crystal	space group	case	method	result	experimental value
Hg1 Te2 Zn1	P-4m2	under biaxial strain of +3% in the (001) plane	PBEsol	E_strain 8.166 meV/atom; average in-plane stress (tensile positive) 1.386 GPa	-
Al2 Cu3 Y1	Cmmm	-	HSE06	calculated band gap 0.00 eV	-
ferroelectric LiNbO3	R3c	-0.5% biaxial strain in the (0001) plane	PET-OMat-S+D3(BJ) (machine-learned potential)	orientation-averaged phonon thermal conductivity at 300 K 4.954 W/(m·K); κ_lat ⊥ c at 300 K 4.537 W/(m·K); lattice thermal conductivity in the c direction at 300 K 5.787 W/(m·K); mean κ_lat of the monoisotopic crystal at T = 300 K 4.965 W/(m·K)	unstrained LiNbO3 (R3c): thermal conductivity 4.6 W/(m K), thermal conductivity 4.5 W/(m K) (single crystal, in the basal plane, 300 K), thermal conductivity 4.4 W/(m K) (single crystal, along c, 300 K)
Co1 Mn1	Pm-3m	-	r2SCAN	total magnetic moment per atom 2.02 μB per atom	-
C1 Ge2 Si2 Sn1	Imm2	-	PBEsol	enthalpy of formation 0.36 eV per atom	-
Li2 Se1 Sn1 Sr1 Te3	Cm	-	r2SCAN	directional harmonic mean hole mass ⟨1/m_h*⟩⁻¹ 0.602 m_0; highest Γ-point phonon frequency of the simulation cell 324.1 cm⁻¹; mixing enthalpy with respect to I-42m Li2SrSnSe4 and I-42m Li2SrSnTe4 8.608 meV/atom	-
LaZn2Al2	P4/mmm	-	HSE06	atomic volume 20.1 Å³/atom	LaZn2Al2 (I4/mmm): volume 20.29 Å³/atom (diffraction)
Ag1 Al3 P2 Te2	P-4m2	-	r2SCAN	lowest optical-branch frequency at the BZ center (negative for an imaginary mode) 32.93 cm⁻¹; orientation-averaged phonon thermal conductivity at 300 K 3.340 W/(m·K); κ_lat ⊥ c at 300 K 4.544 W/(m·K); lattice thermal conductivity in the c direction at 300 K 0.932 W/(m·K); mean κ_lat of the monoisotopic crystal at T = 300 K 3.362 W/(m·K)	-
Al1 Ga1 N1 P1	P3m1	uniaxially strained by -1.5% along [11-20]	SOGGA11	atomic volume 15.0 Å³/atom	-
Au3 Cu1	I4/mmm	under biaxial strain of -2.4% in the (100) plane	r2SCAN	lowest optical-branch frequency at the BZ center (negative for an imaginary mode) 80.59 cm⁻¹	-
Sc2CH2	P-3m1	-	RPA@r2SCAN	enthalpy of formation -0.71 eV per atom	-
B4 P3 Sb1	P3m1	-	PBEsol	lowest optical-branch frequency at the BZ center (negative for an imaginary mode) 104.2 cm⁻¹	-
YSc2AlN4	R3m	-	PBEsol	compression modulus 206 GPa	-
La2 Mn2 O3 Te2	I4/mmm	constrained to the La2Mn2O3Se2 lattice	TASK	largest local spin magnetic moment μ_spin 4.416 μ_B	-
Li2BF5	I41/amd	-	r2SCAN	mean electronic dielectric constant ε_∞ 1.847; long-wavelength refractive index n_∞ averaged over polarisation directions 1.359; birefringence (n_e − n_o) -0.010	-
Ca1 Cs2 Se2	Ibam	-	PBEsol	atomic volume 40.4 Å³/atom	-